{"compound": "1T-TiLiSe2", "method": "r²SCAN", "bulk modulus B [GPa]": 55}
{"compound": "hexagonal Ti2Zr", "space_group": "No. 191", "method": "r²SCAN", "bulk modulus B [GPa]": 103}
{"compound": "orthorhombic Pt2La", "space_group": "No. 65", "method": "PBE", "bulk modulus B [GPa]": 106}
{"compound": "monoclinic PbAgI3", "space_group": "No. 11", "method": "r2SCAN+rVV10", "bulk modulus B [GPa]": 15}
{"compound": "rhombohedral Al3CoO6", "space_group": "No. 146", "method": "r²SCAN", "bulk modulus B [GPa]": 259}
{"compound": "orthorhombic caesium nitrite", "space_group": "No. 38", "method": "r2SCAN+rVV10", "bulk modulus B [GPa]": 22}
{"compound": "rhombohedral TiGdN2", "space_group": "No. 166", "method": "r²SCAN", "bulk modulus B [GPa]": 215}
{"compound": "monoclinic tetraboron carbide", "space_group": "No. 8", "method": "PBE", "bulk modulus B [GPa]": 238, "observed": "B4C (R-3m): bulk modulus 247 GPa"}
{"compound": "clinopyroxene CoCaSi2O6", "method": "r2SCAN+rVV10", "bulk modulus B [GPa]": 127}
{"compound": "MnTe", "space_group": "F-43m", "method": "r2SCAN+rVV10", "bulk modulus B [GPa]": 42, "observed": "MnTe (F-43m): bulk modulus 37 GPa (film, from Brillouin-scattering elastic constants)"}
{"compound": "orthorhombic Rh4Ru2Ti2B", "space_group": "No. 44", "method": "r²SCAN", "bulk modulus B [GPa]": 259}
{"compound": "cubic InTcTi2", "space_group": "No. 225", "method": "r²SCAN", "bulk modulus B [GPa]": 161}
{"compound": "AcF3", "space_group": "P63/m", "method": "r2SCAN+rVV10", "bulk modulus B [GPa]": 46}
{"compound": "trigonal Au2CaKSb2", "space_group": "No. 164", "method": "r2SCAN+rVV10", "bulk modulus B [GPa]": 43}
{"compound": "tetragonal Be6Ir3Os4Re2", "space_group": "No. 139", "method": "r²SCAN", "bulk modulus B [GPa]": 288}
{"compound": "KBaAu3Sb2", "space_group": "R-3m", "system": "no spin", "method": "r2SCAN+rVV10", "bulk modulus B [GPa]": 29}
{"compound": "orthorhombic CeBa2O4", "space_group": "No. 55", "method": "r²SCAN", "bulk modulus B [GPa]": 94}
{"compound": "tetragonal RhRu3Sr2Si4", "space_group": "No. 115", "method": "r²SCAN", "bulk modulus B [GPa]": 85}
{"compound": "tetragonal sodium tetrafluorobromate(III)", "space_group": "No. 140", "method": "PBE", "bulk modulus B [GPa]": 25}
{"compound": "tetragonal YGeTe", "space_group": "No. 129", "method": "r²SCAN", "bulk modulus B [GPa]": 59}
{"compound": "NiPtTe2", "space_group": "R-3m", "method": "r²SCAN", "bulk modulus B [GPa]": 51}
{"compound": "tetragonal InZr4Ge7", "space_group": "No. 119", "method": "r²SCAN", "bulk modulus B [GPa]": 115}
{"compound": "tetragonal Pb4AuCs3", "space_group": "No. 115", "method": "r2SCAN+rVV10", "bulk modulus B [GPa]": 15}
{"compound": "hexagonal Co4LaB", "space_group": "No. 191", "system": "ISPIN = 1", "method": "r²SCAN", "bulk modulus B [GPa]": 162}
{"compound": "tetragonal Bi2LuO4I", "space_group": "No. 123", "method": "r2SCAN+rVV10", "bulk modulus B [GPa]": 80}
{"compound": "rhombohedral Ga7Li3", "space_group": "No. 166", "method": "r²SCAN", "bulk modulus B [GPa]": 48}
{"compound": "tetragonal titanium orthosilicate", "space_group": "No. 141", "method": "r²SCAN", "bulk modulus B [GPa]": 248}
{"compound": "cubic AuRb2Br", "space_group": "No. 225", "method": "r2SCAN+rVV10", "bulk modulus B [GPa]": 19}
{"compound": "PdIn", "space_group": "Pm-3m", "method": "r²SCAN", "bulk modulus B [GPa]": 134}
{"compound": "orthorhombic NiTaSi", "space_group": "No. 62", "method": "r²SCAN", "bulk modulus B [GPa]": 238}
{"compound": "A-type lanthanum(III) oxide", "method": "r2SCAN+rVV10", "bulk modulus B [GPa]": 125, "observed": "bulk modulus 113 GPa (A-type hexagonal)"}
{"compound": "RbNaTa2O6", "space_group": "P4/mmm", "method": "r²SCAN", "bulk modulus B [GPa]": 209}